Computed values

crystal, space group, system, method, remark, result, lab value
antifluorite K2PtCl6, Fm-3m, -, rev-vdW-DF2, -, cell volume per atom 25.6 Å^3/atom, "volume 25.00 Å³/atom (20 K, diffraction)"
DyNiSb, F-43m, -, PET-OMat-S (machine-learned potential), -, cell volume per atom 21.3 Å^3/atom, volume 20.92 Å³/atom (diffraction)
GeI4, P-43m, -, rev-vdW-DF2, -, minimum optical phonon frequency ω_min at the Γ point (imaginary modes negative) 43.97 cm-1, -
monoclinic Ge3Si2C7, "Cm, #8", +2.4% biaxial strain in the (100) plane, DFT (PBE), -, unit cell dimension a 18.43 angstrom; b 2.933 angstrom; length of lattice vector c 5.196 angstrom; theoretical density 4.241 g/cm^3; mean nearest-neighbour (NN) spacing 1.736 angstrom; shortest Ge nearest-neighbour distance 1.914 angstrom, -
trigonal Zr2S3Te, "P3m1, #156", -, PBE+D3(BJ), -, DOS near EF (about ±0.2 eV) 0.222 states/eV per atom, -
orthorhombic EuCu5InAl6, "Imm2, #44", -, PBE+U, -, unit cell dimension a 5.213 angstrom; b 8.969 angstrom; length of lattice vector c 8.877 angstrom, -
orthorhombic Al2TaNbO8, "Immm, #71", -, DFT (PBE), -, effective mass of electrons 0.91 m_e, -
orthorhombic La3NbO7, "Cmcm, #63", "+2.4% uniaxial strain along [100], other dimensions held", DFT (r2SCAN), -, mean nearest-neighbour (NN) spacing 2.170 angstrom; shortest O nearest-neighbour distance 2.003 angstrom; longest O bond length in the first coordination shell 2.460 angstrom, -
orthorhombic Ta2S5, "Pmm2, #25", -, SevenNet-0 (machine-learned potential), without LO-TO splitting, highest phonon wavenumber at q = 0 (without LO–TO splitting) 433 cm-1, -
trigonal Hf2SSe3, "P3m1, #156", -, DFT-LDA, -, calculated Eg 0.16 eV, "Hf2SSe3 (alloy, P-3m1): band gap 1.35 eV (300 K, optical absorption edge)"
Ti2V2Mn2FeCo, P4mm, -, AM05, -, DOS near EF (about ±0.2 eV) 0.682 states/eV per atom; spin polarisation near the Fermi level 8.20 %; largest single-site spin moment (m_max) 0.187 μB, -
tetragonal Ta2Ag, "I4/mcm, #140", -, DFT (PBE), -, cell volume per atom 18.3 Å^3/atom, -
rhombohedral MgZnO2, "R3m, #160", -4.5% biaxial strain in the (0001) plane, DFT (PBE), -, total (electronic + ionic) dielectric constant 7.2, -
cubic PbTiO3, -, at 7.5 GPa, DFT (PBEsol), -, unit cell dimension a 3.871 angstrom; theoretical density 8.675 g/cm^3; mean nearest-neighbour (NN) spacing 2.096 angstrom; shortest O nearest-neighbour distance 1.936 angstrom; longest O bond length in the first coordination shell 1.936 angstrom; volumetric change -3.550 %, "PbTiO3 (P4mm) at ambient pressure: density 7.9 g/cm³ (single crystal); PbTiO3 (cubic, Pm-3m) at ambient pressure: a = 3.97 Å"
rhombohedral Ge9Si, "R3m, #160", "+2% uniaxial strain along [11-20], other dimensions held", MACE-MPA-0 (machine-learned potential), -, strain energy Es 3.808 meV per atom; σ_uniaxial (tensile > 0) 2.584 GPa, -
rhombohedral Li3Fe3PdO8, "R-3m, #166", +0.8% biaxial strain in the (0001) plane, DFT (PBEsol), doubtful: two programs disagree under PBEsol, DOS near EF (about ±0.4 eV) 0.394 states/eV per atom, -
tetragonal NbNi3, "I4/mmm, #139", on the lattice of VNi3, DFT (PBE), -, "DOS near EF (about ±0.2 eV) 0.391 states/eV per atom; mean Fermi speed 4.274 10⁵ m/s; largest single-site spin moment (m_max) 0.000 μB; Drude ħω_p (rms average over x, y and z) 4.399 eV; Drude plasma frequency for light polarized in the basal plane 4.779 eV; Drude ħω_p (c-axis component) 3.519 eV", -
AlN, -, -, GLLB-SC, -, calculated lowest direct bandgap 6.543 eV, "band gap 6.2 eV (2H, 300 K)"
VWSb2, P-3m1, -, PET-OMat-S (machine-learned potential), -, cell volume per atom 21.5 Å^3/atom, -
cubic MgCdSc4O8, "F-43m, #216", -, MACE-MPA-0 (machine-learned potential), -, cell volume per atom 12.8 Å^3/atom, -
ReO3-type AlF3, -, +1% biaxial strain in the (001) plane, r²SCAN+D3(BJ), -, effective mass of electrons 0.55 m_e, -
rhombohedral Au6CdZrSe6, "R3, #146", at 4 GPa, DFT (PBEsol), -, unit cell dimension a 7.167 angstrom; theoretical density 10.68 g/cm^3; mean nearest-neighbour (NN) spacing 2.583 angstrom; shortest Zr nearest-neighbour distance 2.674 angstrom; longest Zr bond length in the first coordination shell 3.005 angstrom; volumetric change -14.80 %, -
Cs3RbF4, Cmmm, -, r²SCAN+D3(BJ), -, effective mass of electrons 0.44 m_e, -
ZrMoSi4, P2, "+1.6% uniaxial strain along [001], other dimensions held", DFT (PBE), -, calculated Eg 0.00 eV, -
GeSi2N4, P21/m, -, PET-OMAD-S (machine-learned potential), -, cell volume per atom 11.1 Å^3/atom, -
hexagonal WO3, "P6/mmm, #191", -1% biaxial strain in the (10-10) plane, DFT (PBEsol), -, strain energy Es 5.546 meV per atom; average of the two in-plane principal stresses (tension taken as positive) -5.321 GPa, -
rhombohedral KLiNb2O6, "R3m, #160", -0.8% biaxial strain in the (0001) plane, SCAN, -, cell volume per atom 15.0 Å^3/atom, -
tetragonal Sr2CrVO6, "P4/mmm, #123", P4/mmm order with 67% unlike pairs, PET-OMat-S (machine-learned potential), -, relative energy vs. Fm-3m ordering 15.30 meV per atom, -
rhombohedral Li16Sb2N8O, "R-3, #148", at 6 GPa, PBE+D3, -, mh* (harmonic average over directions) 0.852 m_e, -
orthorhombic PbBiFeTiO6, "Imm2, #44", -0.5% biaxial strain in the (100) plane, DFT (r2SCAN), -, cell volume per atom 13.2 Å^3/atom, -
cubic NiFe, "Pm-3m, #221", at 7.5 GPa, PET-OMat-S (machine-learned potential), without LO-TO splitting, highest phonon wavenumber at q = 0 (without LO–TO splitting) 273 cm-1, -
NaMg14Nb, P-6m2, +3% biaxial strain in the (11-20) plane, DFT (PBEsol), -, cell volume per atom 23.0 Å^3/atom, -